First-principles data

hybrid DFT (HSE06) run on Ga6AlP6As in R3m, no. 160, at 3 GPa finished: average volume per atom = 20.0 Å³/atom
PBEsol+DMFT run on Be5Fe in F-43m, +1.5% uniaxial strain along [001] finished: largest local d moment surviving at long times in the paramagnet = 0.835 μB, max. instantaneous d moment = 1.768 μB, quasiparticle mass enhancement = 1.840
hybrid DFT (HSE06) run on WCo2 in C2/m finished: average volume per atom = 11.7 Å³/atom
hybrid DFT (HSE06) run on Ca2LaYCu2Se6 in Pm, no. 6 finished: theoretical band gap = 1.43 eV
HISS run on IrNi3Cu4 in Cmm2, no. 35 finished: net spin moment = 0.38 μB/atom
hybrid DFT (HSE06) run on Li2Ge2S3 in C2/m, no. 12 finished: threshold energy for strong absorption (10 per micrometer) = 2.464 eV, reflectivity at 589 nm = 28.62 %, RI at 589 nm = 3.292, extinction coefficient κ (λ = 589 nm) = 0.164, RI at 193 nm = 2.074, extinction coefficient κ (λ = 193 nm) = 1.718
HISS run on Nb3Ru4Ti in I4/mmm, no. 139 finished: theoretical band gap = 0.00 eV
DFT (r2SCAN) run on Mo2IrCo5 in Amm2 finished: cell parameter a = 4.170 Å, b lattice parameter = 5.191 Å, unit-cell edge length c = 8.898 Å, density = 11.70 g/cm³, ⟨d_NN⟩ = 2.511 Å
DFT (PBEsol) run on orthorhombic perovskite CaZrO3 finished: cell parameter a = 5.746 Å, b lattice parameter = 7.973 Å, unit-cell edge length c = 5.551 Å, density = 4.683 g/cm³, ⟨d_NN⟩ = 2.134 Å; vs lab value: a = 5.759, b = 8.007, c = 5.583 Å (diffraction, on the paper's own axes), density = 4.621 g/cm³ (perovskite type, X-ray cell volume)
DFT (PBEsol) run on USi3 in Pm-3m, no. 221, +1.5% biaxial strain in the (001) plane, other dimensions held finished: electronic DOS in a window of about ±0.2 eV centered on the Fermi energy = 0.806 states/eV per atom, Fermi-surface average of v_F = 4.188 10⁵ m/s, energy relative to the unstrained structure = 7.505 meV atom⁻¹, mean biaxial stress (tension positive) = 4.842 GPa
r²SCAN+D3(BJ) run on C10H12N2O8Se2 in P-1 finished: average volume per atom = 10.8 Å³/atom
SOGGA11 run on Cu2GaMnSe4 in Ama2, no. 40 (remark: not the ground state; doubtful: it includes the strain energy of another functional's geometry) finished: total energy with respect to the I-42m-ordered phase = 6.966 meV atom⁻¹
DFT (PBEsol) run on In2Ga4AlP7 in R3m, no. 160, at 3 GPa finished: average volume per atom = 20.8 Å³/atom
DFT (r2SCAN) run on AgNa2VSe4 in I-42m, no. 121 finished: electron effective mass = 1.43 m_e
vdW-DF3-opt1 run on Zr2PdNi3In2 in P-4m2, no. 115 finished: electronic DOS in a window of about ±0.2 eV centered on the Fermi energy = 0.746 states/eV per atom
N12-SX run on CI4 in I-42m, no. 121 finished: theoretical direct band gap = 1.947 eV
DFT (PBEsol) run on PtSbSe in P213, no. 198 finished: ν_VRH = 0.335, longitudinal sound speed in the polycrystalline material = 4.076 km s⁻¹, polycrystalline shear wave velocity = 2.033 km s⁻¹, Θ_D (elastic) = 245.5 K
hybrid DFT (HSE06) run on Zr2Ni2Cu in C2/c, no. 15 finished: average volume per atom = 15.4 Å³/atom
rVV10 run on Ti3Se2Te4 in P-3m1, no. 164 finished: bulk modulus K = 36 GPa
DFT (r2SCAN) run on Hf2Pt3Cu3 in Pmmm, no. 47, at 3 GPa finished: maximum distance from Pt to its first-shell neighbors = 2.806 Å, (V − V_0)/V_0 = -1.492 %
DFT (PBEsol) run on Ca2BiTaO6 in Amm2, no. 38 (remark: doubtful) finished: electron effective mass = 0.87 m_e
GW (G0W0@PBEsol) run on InYAl2N4 in P3m1, -3% biaxial strain in the (0001) plane finished: theoretical direct band gap = 2.188 eV
PBE+U run on Ba2GdMoO6 in P-1, no. 2 finished: enthalpy of formation = -3.08 eV/atom
hybrid DFT (HSE06) run on LiBiSi2O6 in R3, no. 146 finished: electron effective mass = 0.31 m_e
PET-OMat-S (machine-learned potential) run on Ni7Ag in Fm-3m finished: average volume per atom = 11.6 Å³/atom
MACE-MPA-0 (machine-learned potential) run on Mn5CuGe2 in Amm2, no. 38, -2% uniaxial strain along [010] finished: energy relative to the unstrained structure = 2.220 meV atom⁻¹, σ_uniaxial (tensile > 0) = -2.969 GPa
WC run on AgGaS2 in Amm2, no. 38, on the lattice of AgInS2 finished: theoretical band gap = 0.00 eV; vs lab value: unstrained AgGaS2 (chalcopyrite, I-42d): band gap = 2.6 eV (direct, approximate)
HISS run on NbTe2 in P-6m2, no. 187, -2% uniaxial strain along [1-100] finished: electronic DOS in a window of about ±0.4 eV centered on the Fermi energy = 0.638 states/eV per atom
evGW0@PBEsol run on gamma-PbGe4O9 finished: theoretical direct band gap = 5.573 eV
DFT (PBEsol) run on Rb2CaBr4 in I4/mmm finished: theoretical direct band gap = 4.224 eV
rVV10 run on TiZrTaSe6 in P3m1, no. 156, -1.5% biaxial strain in the (0001) plane finished: electronic DOS in a window of about ±0.2 eV centered on the Fermi energy = 0.413 states/eV per atom, energy relative to the unstrained structure = 4.170 meV atom⁻¹, mean biaxial stress (tension positive) = -2.037 GPa
DFT (PBEsol) run on LiTiPt2 in P4/mmm, no. 123 (remark: without LO-TO splitting) finished: maximum zone-center phonon frequency (no LO-TO splitting) = 500 1/cm